{"compound": "HfSeH2", "space_group": "R-3m", "method": "r2SCAN+D3(BJ)", "energy of formation [eV per atom]": -0.9}
{"compound": "γ-PbCsI₃", "space_group": "Pnma", "method": "DFT-PBEsol", "energy of formation [eV per atom]": -1.2, "experiment": "formation enthalpy -538.9 kJ/mol, or -1.117 eV/atom (solution calorimetry in DMSO)"}
{"compound": "Sr₂Ba₂O₃", "space_group": "Cmm2", "method": "AM05", "energy of formation [eV per atom]": -2.2}
{"compound": "ZrGe", "space_group": "Cmcm", "method": "vdW-DF-cx", "remark": "doubtful: it includes the strain energy of another functional's geometry", "energy of formation [eV per atom]": -0.9}
{"compound": "Bi₄In₃AlRb₄H₄", "space_group": "P3m1", "method": "DFT-r2SCAN", "energy of formation [eV per atom]": -0.3}
{"compound": "Fe₂P₂O₇", "space_group": "P2₁/c", "method": "DFT-HSE06", "energy of formation [eV per atom]": -2.2}
{"compound": "NaLiBa2Nb4O12", "space_group": "I4/mmm", "method": "MS0", "energy of formation [eV per atom]": -2.8}
{"compound": "SnSrS₂", "space_group": "Pmn2₁", "method": "MS-B86bl", "remark": "doubtful: it includes the strain energy of another functional's geometry", "energy of formation [eV per atom]": -1.2}
{"compound": "Ni₂FeO₄", "space_group": "Fd3̄m", "method": "DFT-PBEsol", "remark": "doubtful: two programs disagree under PBEsol", "energy of formation [eV per atom]": -0.9}
{"compound": "Sn3Ge2Si7", "space_group": "Cm", "method": "DFT-r2SCAN", "energy of formation [eV per atom]": 0.1}
{"compound": "CSn3", "space_group": "Pmmn", "method": "OFR2", "remark": "doubtful: it includes the strain energy of another functional's geometry", "energy of formation [eV per atom]": 0.6}
{"compound": "HfMn2O3", "space_group": "P-62c", "method": "DFT (LDA)", "remark": "doubtful: it includes the strain energy of another functional's geometry", "energy of formation [eV per atom]": -2.0}
{"compound": "Ga₆AuRu₅", "space_group": "Immm", "method": "optB86b-vdW", "remark": "doubtful: it includes the strain energy of another functional's geometry", "energy of formation [eV per atom]": -0.3}
{"compound": "InGaAl3As5", "space_group": "Cm", "method": "r2SCAN-L", "remark": "doubtful: it includes the strain energy of another functional's geometry", "energy of formation [eV per atom]": -0.5}
{"compound": "La2Cu3Si", "space_group": "P63/mmc", "method": "PET-MAD-S 1.6 (machine-learned potential)", "energy of formation [eV per atom]": -0.3}
{"compound": "Hf₂AgLi₃Ba₄S₁₀", "space_group": "P1", "method": "DFT-r2SCAN", "remark": "doubtful: it includes the strain energy of another functional's geometry", "energy of formation [eV per atom]": -1.9}
{"compound": "TiZrSi", "space_group": "I4/mmm", "method": "DFT-HSE06", "remark": "doubtful: it includes the strain energy of another functional's geometry", "energy of formation [eV per atom]": -0.8}
{"compound": "Ca₃GeN₃", "space_group": "R3̄", "method": "DFT-PBEsol", "energy of formation [eV per atom]": -1.0}
{"compound": "NbTiZrN₃", "space_group": "C2/c", "method": "SevenNet-0 (machine-learned potential)", "energy of formation [eV per atom]": -1.5}
{"compound": "Hg₂Cd₂STe₃", "space_group": "Cm", "method": "DFT-HSE06", "remark": "doubtful: it includes the strain energy of another functional's geometry", "energy of formation [eV per atom]": -0.4}
{"compound": "Ni₅AsTe₂", "space_group": "I4/mmm", "method": "HSE06+D3(BJ)", "remark": "doubtful: it includes the strain energy of another functional's geometry", "energy of formation [eV per atom]": -0.3}
{"compound": "BiSn₅Sb₄", "space_group": "I4/mmm", "method": "DFT-PBEsol", "energy of formation [eV per atom]": 0.0}
{"compound": "Pt₂Hf₃Se₁₀", "space_group": "C2/m", "method": "r2SCAN+D3(BJ)", "energy of formation [eV per atom]": -1.1}
{"compound": "K3NbO2S2", "space_group": "Fmm2", "method": "DFT-PBEsol", "energy of formation [eV per atom]": -1.8}